Simulation summary

| Formula | Symmetry | Case | Method | Remark | Result | experiment |
|---|---|---|---|---|---|---|
| Mn | Fm-3m | - | AM05 | - | density of states within about 0.2 eV of the Fermi level 1.421 states/eV per atom; mean Fermi velocity 4.155 10⁵ m/s; shear modulus (Hill average) 143.9 GPa; Young's modulus (Hill average) 374.5 GPa; elastic constant C11 433.1 GPa; elastic constant C12 254.7 GPa | Mn (I-43m): shear modulus 79.4 GPa, Young's modulus 200 GPa (293 K) |
| SrAgSF | P4/nmm | -3.6% uniaxial strain along [001], other dimensions held | GGA-PBEsol | - | energy relative to the unstrained cell 7.068 meV/atom; uniaxial stress, positive in tension -3.257 GPa | - |
| antimony | R-3m | initial space group P21/m | PBE+D3(BJ) | - | volume 28.7 Å³/atom | Sb (Pm-3m): volume 31.55 Å³/atom (diffraction) |
| FeNi2O4 | Fd-3m | - | GGA-PBEsol | doubtful: it includes the strain energy of another functional's geometry | formation energy -0.92 eV/atom | - |
| Ru2PtNiAl4 | R-3m | - | PET-OMat-S (machine-learned potential) | - | elastic constant C44 76.50 GPa; Poisson's ratio (Hill average) 0.298; longitudinal speed of sound in a polycrystal 5.875 km/s; transverse speed of sound in a polycrystal 3.154 km/s; elastic Debye temperature 442.0 K | - |
| SnSi4C5 | P3m1 | - | LDA | without LO-TO splitting | highest zone-center phonon frequency 931 cm-1 | - |
| ScYAl2O6 | P-3m1 | 10 GPa | GW (G0W0 from PBE) | - | computed smallest direct gap 6.322 eV | - |
| ScAl3N4 | Cm | (100) plane strained biaxially by +1% | GLLB-SC | - | computed smallest direct gap 5.731 eV | - |
| In3GaAlAs5 | Cm | - | SevenNet-l3i5 (machine-learned potential) | - | shear modulus (Hill average) 25.24 GPa; Young's modulus (Hill average) 65.58 GPa | - |
| Sn2S3Se | P-3m1 | - | PBE+D3(BJ) | doubtful: it relaxed to a cell whose proportions differ from the given one's by over 8% | formation energy -0.24 eV/atom | - |
| Ag2PbGeTe4 | Ama2 | (001) plane strained biaxially by -2.4% | GGA-PBEsol | - | computed band gap 0.18 eV | - |
| TiWO5 | I4mm | at 3 GPa | GGA-PBE | - | volume 17.3 Å³/atom | - |
| strontium disilicide | P-3m1 | - | PET-OMat-S (machine-learned potential) | - | lowest optical phonon at the zone centre (negative if imaginary) 152.9 cm⁻¹ | - |
| MgLa2GeO6 | P4/mmm | - | SevenNet-l3i5 (machine-learned potential) | - | lowest optical phonon at the zone centre (negative if imaginary) 44.50 cm⁻¹ | - |
| Sr2TiHfO6 | I4/m | - | r²SCAN | doubtful: it includes the strain energy of another functional's geometry | formation energy -3.61 eV/atom | - |
| La5YO9 | P3m1 | - | GGA-PBEsol | - | lattice constant a 3.865 Å; lattice constant c 17.97 Å; density 6.624 g/cm³; mean distance to the nearest neighbour 2.376 Å | - |
| Ti3CN2 | Immm | -2.4% biaxial strain in the (010) plane | WC | - | density of states within about 0.2 eV of the Fermi level 0.345 states/eV per atom | - |
| La2Sb | I4/mmm | - | GGA-PBEsol | - | volume 31.3 Å³/atom | volume 32.32 Å³/atom (diffraction) |
| LiCuO2 | P3m1 | - | GGA-PBEsol | - | density of states within about 0.2 eV of the Fermi level 1.109 states/eV per atom; mean Fermi velocity 1.262 10⁵ m/s | - |
| GeSi3O8 | Pmmm | uniaxial strain ε = -1% along [001] | PBE0@PBE | - | computed band gap 6.84 eV | - |
| Heusler LuCu2In | Fm-3m | +0.75% shear strain between [110] and [001] | GGA-PBE | - | computed band gap 0.00 eV | - |
| SrC2N2Se2 | C2/c | - | HSE06@PBE | - | computed smallest direct gap 4.420 eV | - |
| LuGa3 | Pm-3m | +3% uniaxial strain along [111] | BLYP | - | lowest optical phonon at the zone centre (negative if imaginary) 37.15 cm⁻¹ | - |
| 2H-silver aluminate | - | - | GGA-PBE | - | density 6.065 g/cm³; mean distance to the nearest neighbour 1.989 Å; lattice constant a 2.920 Å; lattice constant c 12.37 Å; mean distance from the Ag site to its 2 nearest neighbours 2.132 Å | a = 2.896, c = 12.219 Å (diffraction) |
| Rh2AgCu3 | Pm | - | MACE-MPA-0 (machine-learned potential) | - | volume 13.8 Å³/atom | - |
| Ga2ScB3P6 | P3m1 | - | PET-OMAD-S (machine-learned potential) | - | formation energy -0.23 eV/atom | - |
| Fe3GaN | Pm-3m | - | RPBE | doubtful: a missing or small moment may come from starting with too little spin, or none | volume 10.7 Å³/atom | - |
| Cd2SeTe | P3m1 | - | PBE0@PBE | - | computed smallest direct gap 1.546 eV | - |
| cubic cesium lead bromide | Pm-3m | - | GGA-PBEsol | - | volume 40.6 Å³/atom | volume 40.45 Å³/atom (diffraction) |
| Y2InGa3N6 | P31m | - | PET-OMat-S (machine-learned potential) | - | volume 14.7 Å³/atom | - |
| Mn3IrN | P-4m2 | - | GGA-PBEsol | doubtful: it includes the strain energy of another functional's geometry | formation energy -0.35 eV/atom | - |
| Sr2CaF6 | Immm | 15 GPa | GGA-PBEsol | without LO-TO splitting | highest zone-center phonon frequency 419 cm-1 | - |